Q: What does r2SCAN give for SnGe₅Se₅Te (P3m1, no. 156) (pressure: 1 GPa)?
A: The volume is 24.4 Å³ per atom.

Task: estimate the PBEsol result for intermetallic HfTiCu (I4mm, no. 107).
Answer: volume 16.4 Å³ per atom

Q: What does PET-OMat-S (machine-learned potential) give for BaMnGe (barium manganese germanide) (P4/nmm, no. 129) (-2% biaxial strain parallel to (100))?
A: The volume is 28.6 Å³ per atom.
In the lab, unstrained BaMnGe (P4/nmm) shows a volume of 26.93 Å³/atom (diffraction).

Task: estimate the HSE06 result for intermetallic MgNiCuZn (F4̄3m, no. 216) (pressure: 2.5 GPa).
Answer: volume 13.1 Å³ per atom